Calculated properties

Formula, Symmetry, System, Functional, Remark, Result, observed
Cs2 K2 P2 Zn1, R-3m, "biaxial ε_∥ = +1.5%, (11-20) plane", PBEsol, doubtful, mean high-frequency relative permittivity 5.046; zero-frequency electronic refractive index (directional average) 2.246, -
As2 Co1 La1 Ni1, F222, -, r²SCAN, doubtful: it relaxed to a cell whose proportions differ from the given one's by over 8%, V/N 18 Å3/atom, -
Al1 Ca1 Mg1 Zn1, F-43m, -, PBEsol, -, enthalpy of formation -0.1 eV/atom, -
Al1 In6 Zr1, P4/mmm, -, PBEsol, -, electron-phonon resistivity at 300 K 28 μΩ-cm, -
Cu2 Si1, Immm, -, HSE06, -, V/N 12 Å3/atom, -
Ba1 Cl1 Lu1 O2, P4mm, -, PBEsol, -, bulk modulus B 52 GPa, -
Hf2Se, P63/mmc, -, WC, -, V/N 20 Å3/atom, -
Al2 C1 O1 Sc6, Fm-3m, -, SevenNet-0 (machine-learned potential), -, lowest zone-center optical phonon frequency (negative if imaginary) 68.27 cm-1, -
Ru2 Si1 W1, P4/mmm, -, PET-OMAD-S (machine-learned potential), without LO-TO splitting, ω_max(Γ) 359 cm-1, -
Al4BSb5, Imm2, -, r²SCAN, -, lowest zone-center optical phonon frequency (negative if imaginary) 56.05 cm-1; mean phonon thermal conductivity κ_ph at a temperature of 300 K 31.32 W/(m K); average lattice thermal conductivity of the isotopically pure crystal at 300 K 32.63 W/(m K), -
beta-ErH2, Fm-3m, +1% biaxial strain in the (110) plane, PBEsol, -, density of states within about 0.2 eV of the Fermi energy 2.365 states/eV per atom; mean carrier speed at the Fermi energy 0.512 10⁵ m/s; spin polarization near E_F -90.21 %; largest on-site spin moment 2.492 μ_B; energy relative to the unstrained structure 1.004 meV per atom; avg. in-plane stress (+ = tension) 1.515 GPa, "unstrained ErH2 (Fm-3m): ordered moment 2.75 μB (powder, for Er, 166Er Mössbauer hyperfine field)"
Cl4 S3 Se1 Zn4, P1, -, PBEsol, -, lowest zone-center optical phonon frequency (negative if imaginary) 43.31 cm-1; mean high-frequency relative permittivity 4.705; zero-frequency electronic refractive index (directional average) 2.169, -